## TaO (R-3m)
r2SCAN+SOC results
calculated VBM–CBM gap: 0.00 eV

## VFePt2 (P4/mmm)
DFT-r2SCAN results
remark: doubtful
calculated VBM–CBM gap: 0.00 eV

## InSb3STe5 (Pm)
HSE06+D3(BJ) results
calculated VBM–CBM gap: 0.40 eV

## ZnCdTe2 (P3m1)
HSEsol results
calculated VBM–CBM gap: 0.24 eV

## LaAg2Sn2 (I4/mmm)
HISS results
calculated VBM–CBM gap: 0.00 eV

## Pb4CGe3 (P-4m2), -1.5% (001) biaxial strain
DFT-HSE06 results
calculated VBM–CBM gap: 0.00 eV

## SrBi2S4 (R-3m)
B3LYP results
calculated VBM–CBM gap: 2.23 eV

## TaAu4 (C2/m), cell parameters taken from VAu4
HISS results
calculated VBM–CBM gap: 0.00 eV

## La2GaSn (Amm2)
MS-PBEl results
calculated VBM–CBM gap: 0.00 eV

## CB4Cl6O (R3m), at 3 GPa
r2SCAN+D3(BJ) results
calculated VBM–CBM gap: 4.35 eV

## In2S3 (R-3c), shear strain of +1.5% between the [0001] and [1-100] directions
DFT (LDA) results
calculated VBM–CBM gap: 0.35 eV
measured: unstrained In2S3 (β, I41/amd): band gap 2.0 eV (direct)

## Co3N (P-6m2)
PBEsol+DMFT results
calculated VBM–CBM gap: 0.00 eV

## Sc2ZrIn (P4/mmm)
HSE12s results
calculated VBM–CBM gap: 0.00 eV

## ScTiGe (P4/nmm)
DFT-PBEsol results
calculated VBM–CBM gap: 0.00 eV

## GaAlB2N4 (R3m), +1% biaxial strain in the (0001) plane
DSH results
calculated VBM–CBM gap: 4.90 eV

## Al2BP3 (Imm2), (001) in-plane biaxial strain of +2.25%, no out-of-plane cell relaxation
DD-r2SCANH results
calculated VBM–CBM gap: 1.70 eV

## Zn2PdNi (P4/mmm)
vdW-DF2 results
calculated VBM–CBM gap: 0.00 eV

## Hf2OS (P6_3/mmc)
DFT-r2SCAN results
calculated VBM–CBM gap: 0.00 eV

## Cd2GeSe4 (I-42m)
DFT-r2SCAN results
calculated VBM–CBM gap: 1.78 eV

## LaSc2Ga3 (P4/mmm)
HISS results
calculated VBM–CBM gap: 0.00 eV

## MoF3 (C2/m)
DFT-r2SCAN results
calculated VBM–CBM gap: 0.83 eV

## CdTiO3 (Pnma)
DD-RSH-CAM results
calculated VBM–CBM gap: 4.69 eV
measured: band gap 2.8 eV (powder, diffuse reflectance)

## Na2K3Br5 (C2/m)
DFT-HSE06 results
calculated VBM–CBM gap: 5.40 eV

## Ca5SSe4 (Immm)
DFT-r2SCAN results
calculated VBM–CBM gap: 2.53 eV